At the optB86b-vdW level, the (110) surface of SbAs2Se6 (C2/c) (15.8 Å film) shows a workfunction of 4.98 eV.
According to DFT (PBEsol), a neutral O vacancy (2-fold site) in a sheet of CuSO4 (24-atom cell) (remark: doubtful) has a workfunction of 6.91 eV.
At the PET-OMat-S (machine-learned potential) level, Ni$_{6}$Zr$_{3}$Hf (Cm) shows a Hill-averaged shear modulus G$_{H}$ of 41.04 GPa, a VRH-averaged elastic modulus E of 112.8 GPa, a maximum zone-centre vibrational frequency of the computational cell of 347.1 cm⁻¹, a ΔE$_{mix}$ vs. Cmce Zr$_{2}$Ni$_{3}$ and Cmce Hf$_{2}$Ni$_{3}$ of 1.049 meV/atom, a polycrystalline Poisson's ratio ν (Hill average) of 0.375 and a speed of sound (longitudinal, polycrystalline) of 4.840 km s⁻¹.
According to mBEEF, Cu$_{2}$TaTiGe$_{4}$ (P4mm) has a DOS near E$_{F}$ (about ±0.4 eV) of 0.246 states/eV per atom.
According to GW (G0W0 from r2SCAN), P substituting for O (site 2 of 3) in CsLi2H3O3 (P21/m) (16.7% P) has a calculated gap between the highest occupied and lowest unoccupied levels of 2.837 eV.
According to DFT-LDA, a neutral Hg vacancy (site 1 of 2) in Hg2ZnSe3 (P3m1) (24-atom cell) has a calculated gap between the highest occupied and lowest unoccupied levels of 0.000 eV.
At the DFT-LDA level, a neutral yttrium-site vacancy (VY) (15-fold site) in Y$_{5}$Sb$_{3}$ (P6$_{3}$/mcm) (32 atoms/cell) shows a DOS near E$_{F}$ (about ±0.4 eV) of 0.853 states/eV per atom.
Experiment gives Cu2ZnSiSe4 (Pmn21) a = 7.83, b = 6.737, c = 6.449 Å (295 K, X-ray powder diffraction, on the paper's own axes). At the HSE06 hybrid DFT level, copper zinc silicon selenide (Pmn2$_{1}$) shows a cell parameter a of 7.776 angstrom, a length of lattice vector b of 6.832 angstrom and a cell length c of 6.483 angstrom.
According to rVV10, a nanosheet of Bi$_{2}$Sb$_{2}$STe$_{5}$ (P2/m) (1-layer) has an E$_{form}$ of -0.12 eV/atom.
According to GAM, gold incorporated on the platinum sublattice (AuPt) (site 1 of 2) in D024 Pt$_{3}$Ti (1 out of 24) has a DOS near E$_{F}$ (about ±0.4 eV) of 0.581 states/eV per atom.
At the SevenNet-0 (machine-learned potential) level, MgAgO2 (Cmmm) shows a mean atomic volume of 12.5 Å3/atom.
According to DFT (PBEsol), the (100) face of CuBaBSe$_{3}$ (C2/m) (15.4 Å thick film) has a nearest-neighbor distance averaged over all atoms of 2.224 angstrom, an extent of the slab's atomic coordinates along the surface normal of 15.10 angstrom and a shortest interatomic contact of 1.895 angstrom.